DFT results

TaIr2 (Fd-3m, no. 227) was studied in HSE06, where its lowest optical-branch frequency at the BZ center (negative for an imaginary mode) equals -126.3 cm^-1.

nickeline (NiAs) (P63/mmc) was studied in LDA (remark: without LO-TO splitting), where its maximum zone-center phonon frequency (no LO-TO splitting) equals 297 cm^-1.

Within rev-vdW-DF2, 3R-InSe (ε_[1-100] = +1%, uniaxial) is found to have a V/N of 30.0 Å³/atom.

Ni2Cu5 (R-3m, no. 166) was studied in optPBE-vdW, where its E_f equals 0.01 eV/atom.

Ba2CrNbO6 (Fm-3m) (-0.8% uniaxial strain along [111]) was studied in PET-OMat-S (machine-learned potential) (remark: not the ground state), where its V/N equals 13.6 Å³/atom.

In3Ga5P5As3 (Pmm2, no. 25) was studied in PBEsol, where its electron effective mass equals 0.05 m_0.

Within MACE-MPA-0 (machine-learned potential), Au5SnAs2 (Immm, no. 71) (remark: doubtful: it relaxed to a cell whose proportions differ from the given one's by over 8%) is found to have a Hill shear modulus of 9.50 GPa, an E_Hill of 27.49 GPa, a Hill-averaged Poisson ratio of 0.447, a polycrystalline longitudinal sound velocity of 2.796 km s⁻¹, a transverse wave speed cT in a polycrystalline solid of 0.866 km s⁻¹ and a θD from elastic constants of 107.3 K.

Within r2SCAN+D3(BJ), LaF2I (R-3m, no. 166) (-3% equibiaxial strain in (0001)) is found to have an E_strain of 24.31 meV/atom and an average in-plane stress (σxx + σyy)/2 (tensile > 0) of -6.001 GPa.

Sn2Cd2SeTe3 (R-3m, no. 166) was studied in HSE06, where its average DOS within approximately ±0.2 eV of the Fermi level equals 0.060 states/eV per atom.

Within HSE06, PbMgAsO4F (C2/c, no. 15) is found to have a calculated E_gap of 4.75 eV.

Ir8Ni (I4/mmm, no. 139) (pressure: 15 GPa) was studied in PBEsol, where its calculated E_gap equals 0.00 eV.

Within PET-OMat-S (machine-learned potential), Mg4Hg2S5Se (P3m1, no. 156) (remark: without LO-TO splitting) is found to have a maximum zone-center phonon frequency (no LO-TO splitting) of 368 cm^-1.

Ti2SiPTe2 (P-4m2, no. 115) was studied in LDA, where its calculated E_gap equals 0.00 eV.

Na2TaBiSe6 (R-3, no. 148) was studied in SOGGA (remark: doubtful: it includes the strain energy of another functional's geometry), where its E_f equals -0.44 eV/atom.

C12H8AgN5O3 (C2, no. 5) was studied in r2SCAN+D3(BJ)-ATM, where its calculated Eg^dir equals 1.942 eV.

Within MACE-MPA-0 (machine-learned potential), Mn2Fe2Pd3 (Imm2, no. 44) is found to have a V/N of 13.8 Å³/atom.

AlMnSb2O8 (Cmmm) was studied in PET-OMat-S (machine-learned potential), where its bulk modulus B equals 160 GPa.

Within SCAN+rVV10, Sn2Pb7Si (Cm) (at 2 GPa) is found to have an average DOS within approximately ±0.2 eV of the Fermi level of 0.170 states/eV per atom.

Within PBEsol, PdCN2 (P63/mmc, no. 194) (remark: doubtful: a missing or small moment may come from starting with too little spin, or none) is found to have an average DOS within approximately ±0.4 eV of the Fermi level of 0.328 states/eV per atom.

TiCu6Al (Pmm2, no. 25) was studied in PET-OMat-S (machine-learned potential), where its V/N equals 12.6 Å³/atom.

AgCuAl2S4 (I-42m) (at 15 GPa) was studied in PBEsol, where its electron effective mass equals 0.50 m_0.

Cu2O (Imma, no. 74) (+0.5% equibiaxial strain in (010)) was studied in PET-MAD-S 1.6 (machine-learned potential) (remark: doubtful: it relaxed to a cell whose proportions differ from the given one's by over 8%), where its E_strain equals -0.029 meV/atom and its average in-plane stress (σxx + σyy)/2 (tensile > 0) equals -0.038 GPa.

Hf4S2Se5Te (P3m1) was studied in LDA, where its average DOS within approximately ±0.4 eV of the Fermi level equals 0.169 states/eV per atom.

Within SOGGA, Fe3Sn (P63/mmc) (spins parallel) is found to have a V/N of 13.1 Å³/atom. Experimentally, Fe3Sn (P63/mmc) has a volume of 13.98 Å³/atom (diffraction).

Within PBEsol, Au2AgCu2Ga2 (C2/m, no. 12) is found to have an E_f of -0.11 eV/atom.

Within r2SCAN, ScTaCo (P4/nbm, no. 125) is found to have a theoretical density of 9.483 g/cm3, an average nearest-neighbor distance of 2.596 Å, a length of lattice vector a of 6.127 Å, a c-axis length of 10.63 Å and a mean bond length between the Sc site and its 15 nearest neighbours of 3.106 Å.

Zr6Co4Si3Ge3 (Amm2) was studied in BEEF-vdW, where its average DOS within approximately ±0.4 eV of the Fermi level equals 0.803 states/eV per atom.

C2HCl5 (Pnma, no. 62) (ε_[001] = +1.6%, uniaxial) was studied in SCAN0, where its calculated Eg^dir equals 7.196 eV.

Within HSE06, InGaS3 (P61) (at 3 GPa) is found to have a relative volume change of -7.833 %.

Within LDA, TiSnPt2S8 (C2/m, no. 12) is found to have a calculated Eg^dir of 0.603 eV.

CuPd6Sb2 (P-62m) was studied in PET-OMat-S (machine-learned potential), where its Hill shear modulus equals 29.07 GPa, its E_Hill equals 81.18 GPa, its second-order elastic constant C11 equals 188.0 GPa, its second-order elastic constant C12 equals 116.5 GPa, its second-order elastic constant C13 equals 124.5 GPa and its second-order elastic constant C33 equals 123.5 GPa.

HgCdSeTe (P-4m2, no. 115) (ordered, space group Pmm2, 33% unlike pairs) was studied in SOGGA, where its V/N equals 31.0 Å³/atom.